DFT results

Task: estimate the B3LYP result for Ruddlesden–Popper Li2Nb2O7Sr [I4/mmm].
Answer: calculated band gap Eg 3.32 eV

In experiments on AlSb (F-43m), the volume is 28.86 Å³/atom (diffraction).
Q: What does r2SCAN-L give for AlSb [Cm]?
A: The cell volume per atom is 25.6 Å³ per atom.

Q: What does SevenNet-0 (machine-learned potential) give for intermetallic Hf6RhSn2 [P-62m]?
A: The lowest optical-branch frequency at the BZ center (negative for an imaginary mode) is 32.58 cm⁻¹.

Task: estimate the PET-OMat-S (machine-learned potential) result for intermetallic Zr4CuZnGa2 [R-3m].
Answer: cell volume per atom 18.5 Å³ per atom

Task: estimate the HISS result for Ca7Sb3O2 [I4/mmm] (on the lattice of Ca7Bi3O2).
Answer: electronic DOS in a window of about ±0.4 eV centered on the Fermi energy 0.326 states/eV per atom

Q: What does DFT-PBEsol give for the lanthanum lutetium tantalum oxide LaLu2TaO7 [Cmcm] (-0.75% biaxial strain in the (001) plane)?
A: The strong-absorption onset (α = 10 μm⁻¹) is 4.221 eV, the reflectance R at λ = 589 nm is 15.93 %, the RI at 589 nm is 2.329, the 589 nm extinction coefficient is 0.000, the RI at 193 nm is 2.261 and the 193 nm extinction coefficient is 1.071.

Q: What does DFT-PBEsol give for intermetallic TaNb2Co2Al7 [Cm] (-0.75% uniaxial strain along [010])?
A: The cell volume per atom is 14.7 Å³ per atom.

Task: estimate the DFT-r2SCAN result for AsGaO4 [P2_1/c].
Answer: direction-averaged hole mass mh (harmonic mean) 1.379 m₀, G_VRH 131.1 GPa, E_Hill 329.1 GPa, Poisson's ratio (Voigt–Reuss–Hill average) 0.255 and longitudinal sound velocity vl (polycrystalline) 8.112 km s⁻¹